Computed values

ordered Mg0.75Zn0.25Te (space group Cmmm) by r2SCAN meta-GGA -> longest Te bond length in the first coordination shell 3.150 Å
ordered Ge0.75Si0.25 (space group P3m1), +0.75% equibiaxial strain in (0001) by GFN1-xTB (tight binding) -> cell volume per atom 24.0 Å^3/atom
NaBr (sodium bromide) (space group Cmcm) by r2SCAN meta-GGA -> ρ 3.056 g cm⁻³, a 4.037 Å, b-axis length 13.20 Å, unit cell dimension c 4.198 Å [experimental value: NaBr (Fm-3m): density = 3.213 g/cm³ (273 K)]
ordered Si2.5Ge0.5N4 (space group Cc), uniaxial [100] strain of -1.6% by GFN1-xTB (tight binding) -> cell volume per atom 11.6 Å^3/atom
W2S3Se, sheet, +1.5% uniaxial strain along a shortest lattice vector by PBE0@PBE (remark: doubtful) -> ionization potential (IP) 5.95 eV
cubic MoBaO3, under 4 GPa pressure by PET-MAD-S 1.6 (machine-learned potential) -> cell volume per atom 12.9 Å^3/atom
KEuHfNbO6 (space group F-43m) by HSE06 hybrid DFT -> theoretical band gap 1.57 eV
ordered Sn0.5Ge0.5O2 (space group Cmmm), uniaxial [100] strain of +1.6% by rigid-ion Morse (force field) -> strain energy 3.082 meV per atom, stress along the uniaxial loading direction (positive for tension) 5.738 GPa
B6AsSb5 (space group Cm) by MACE-MPA-0 (machine-learned potential) -> cell volume per atom 17.8 Å^3/atom
Cs2InAlCl6 (space group Fm-3m) by DFT (PBEsol) -> theoretical minimum vertical band gap 3.111 eV
Sn4Pt3PdTi4 (space group P-43m), at the lattice parameters of Ti4PdPt3Ge4 by DFT (PBEsol) (remark: doubtful) -> static dielectric constant ε0 22.6
Al6NbTi (space group Cmmm), uniaxial [100] strain of -0.5% by DFT (PBE) -> a 5.413 Å, b-axis length 8.652 Å, unit cell dimension c 5.442 Å, ρ 3.944 g cm⁻³, average nearest-neighbour interatomic distance 2.706 Å, shortest Nb nearest-neighbour distance 2.706 Å
Ta2W2Mo3 (space group C2/m), -2.4% biaxial strain in the (001) plane by r2SCAN meta-GGA -> density of states within about 0.2 eV of the Fermi energy 0.427 states/eV per atom, strain energy 21.46 meV per atom, average in-plane stress (σxx + σyy)/2 (tensile > 0) -8.681 GPa
Li3FeN2 (space group Ibam) by PET-OMat-S (machine-learned potential) -> K0 95 GPa
Ta2FeBiO8 (space group Cm), uniaxial [010] strain of -1% by DFT (PBEsol) -> a 12.77 Å, b-axis length 3.821 Å, unit cell dimension c 6.217 Å, ρ 8.265 g cm⁻³, average nearest-neighbour interatomic distance 1.983 Å, shortest O nearest-neighbour distance 1.908 Å
Ga2CrO4 (space group Fd-3m) by revPBE (remark: not the ground state) -> largest atomic spin magnetic moment 3.543 μ_B
W3NbS8 (space group Pmm2), shear strain of +2.25% between the [100] and [001] directions by PBE+D3(BJ) -> average nearest-neighbour interatomic distance 2.407 Å, shortest Nb nearest-neighbour distance 2.428 Å, longest Nb bond length in the first coordination shell 2.451 Å
TlCsBrF2 (space group Imm2) by PBEsol+D3(BJ) (remark: doubtful: it includes the strain energy of another functional's geometry) -> ΔEf -2.05 eV/atom
ZrHf4C2N3 (space group Imm2), biaxially strained by +1% in the (001) plane, cell otherwise fixed by DFT (PBE) -> average nearest-neighbour interatomic distance 2.285 Å, shortest Zr nearest-neighbour distance 2.318 Å, longest Zr bond length in the first coordination shell 2.387 Å
ordered Cd0.5Hg0.5Se0.5Te0.5 (space group Pmm2) by DFT (PBE) -> a 4.548 Å, b-axis length 4.556 Å, unit cell dimension c 6.407 Å, ρ 6.500 g cm⁻³, average nearest-neighbour interatomic distance 2.749 Å, shortest Te nearest-neighbour distance 2.838 Å
Ge2GaSbTe5 (space group Cm) by rSCAN (remark: doubtful: the gap is so narrow that the bands may be inverted) -> mh* (harmonic average over directions) 0.159 m0
RuZrSi (space group P-62m), under 12 GPa pressure by r2SCAN meta-GGA (remark: doubtful) -> density of states within about 0.2 eV of the Fermi energy 0.392 states/eV per atom
CuBi (space group P63/mmc) by DFT (PBE) (remark: without LO-TO splitting) -> highest-frequency Γ mode without LO–TO splitting 186 cm-1
ordered W0.25Mo0.75SSe (space group P3m1), +2.4% equibiaxial strain in (0001) by PBE+D3(BJ) -> strain energy 15.69 meV per atom, average in-plane stress (σxx + σyy)/2 (tensile > 0) 5.595 GPa
Ga2InP3 (space group P3m1) by PBEsol+D3(BJ) -> cell volume per atom 21.6 Å^3/atom
GeS (germanium monosulfide) (space group R3m) by DFT (PBE) -> cell volume per atom 21.0 Å^3/atom [experimental value: GeS (Pnma): volume = 20.48 Å³/atom (diffraction)]
HfSi4C5 (space group R3m) by TPSS (remark: doubtful: it includes the strain energy of another functional's geometry) -> ΔEf -0.25 eV/atom
Ca3AsSb (space group Pmm2), +2% biaxial strain in the (001) plane, other dimensions held by DFT (PBE) (remark: doubtful) -> electron band mass 0.29 m0
α-iron by DFT (PBE) -> density of states within about 0.2 eV of the Fermi energy 1.008 states/eV per atom, mean Fermi speed 3.756 10⁵ m/s, spin polarization near the Fermi level 41.47 %, largest atomic spin magnetic moment 2.310 μ_B [experimental value: ordered moment = 2.2 μB (for Fe, neutron scattering)]
monoclinic CoSb2 (space group P21/c) by DFT (PBE) -> cell volume per atom 20.4 Å^3/atom
Zn2NBr, 2D sheet by r2SCAN+D3(BJ) (remark: doubtful) -> ionization potential (IP) 4.36 eV
MgCuSn (space group F-43m) by DFT (PBE) -> density of states within about 0.2 eV of the Fermi energy 0.340 states/eV per atom, mean Fermi speed 9.965 10⁵ m/s